Calculated properties

Formula & Space group & Method & Remark & V/N [Å^3/atom] & experiment \\
\hline
Dy2O2S & P-3m1 & MACE-MPA-0 (machine-learned potential) & - & 16.6 & - \\
Sc$_2$InS & R-3m, rhombohedral & DFT (r2SCAN) & - & 20.9 & - \\
YPt2Ge & Pnma & DFT (PBEsol) & - & 17.8 & - \\
LaPdSn2 & Cmcm & PET-OMAD-S (machine-learned potential) & - & 24.5 & - \\
Ba2La2Si3Ge & Cm & DFT (r2SCAN) & - & 29.5 & - \\
SnPb2TeO4Br2 & Amm2 & DFT (r2SCAN) & - & 20.4 & - \\
CaLi$_4$As$_2$ & C2/m, monoclinic & PET-OMat-S (machine-learned potential) & - & 18.1 & - \\
Al2TaNbO8 & P2 & MACE-MPA-0+D3(BJ) (machine-learned potential) & - & 10.2 & - \\
AlGaSeSTe & Cc, monoclinic & hybrid DFT (HSE06) & - & 27.6 & - \\
Zr$_4$In$_2$N & I4$_1$/amd, tetragonal & DFT (r2SCAN) & - & 19.6 & - \\
LaPd$_2$GeSb & P4/nmm, tetragonal & DFT (PBEsol) & - & 20.5 & - \\
YNiGeSi & Cmcm, orthorhombic & PET-OMat-S (machine-learned potential) & - & 17.0 & - \\
RbKGa2H2 & Cm & DFT (r2SCAN) & - & 23.0 & - \\
Mn$_8$Co & I4/mmm, tetragonal & SevenNet-0 (machine-learned potential) & not the ground state & 10.8 & - \\
Ta$_2$O$_5$ & C2/m, monoclinic & PET-OMat-S (machine-learned potential) & - & 18.6 & Ta2O5 (Pmmm): volume 12.73 Å³/atom (diffraction) \\
zinc-blende CuCl & F-43m & DFT (PBEsol) & - & 18.5 & volume 19.90 Å³/atom (diffraction) \\
Al$_2$AsP & P4/mmm, tetragonal & GFN1-xTB (tight binding) & - & 16.7 & - \\
MoPt2Se2S3Te & P1 & rev-vdW-DF2 & - & 21.6 & - \\
Sc$_5$Zn$_4$Al & P4/mmm, tetragonal & r2SCAN+rVV10 & - & 18.4 & - \\
GaAlSTe2 & Cc & DFT (r2SCAN) & - & 29.4 & - \\
TaNiPdAu & F222 & HSE12s & - & 14.7 & - \\
NbZnGa & P4/nmm, tetragonal & DFT (r2SCAN) & - & 15.5 & - \\
La4Co2PdAuC2 & I4/mmm & DFT (r2SCAN) & - & 20.7 & - \\
Nb$_2$VO$_6$ & C2/m, monoclinic & SevenNet-l3i5 (machine-learned potential) & - & 13.2 & - \\